- Ca2ZrTiSi2O10 (No. 2): r2SCAN, at 300 K with vibrations mean atomic volume at T = 300 K (r²SCAN, lattice vibrations included) 12.24 Å³/atom
- Li4AgF5 (No. 166): r2SCAN, at 300 K with vibrations mean atomic volume at T = 300 K (r²SCAN, lattice vibrations included) 9.50 Å³/atom
- scheelite-type ZrGeO4: r2SCAN, at 300 K with vibrations mean atomic volume at T = 300 K (r²SCAN, lattice vibrations included) 10.57 Å³/atom [lab value: volume = 10.41 Å³/atom (diffraction)]
- Co6Sn2B (Fm-3m): r2SCAN, at 300 K with vibrations mean atomic volume at T = 300 K (r²SCAN, lattice vibrations included) 12.04 Å³/atom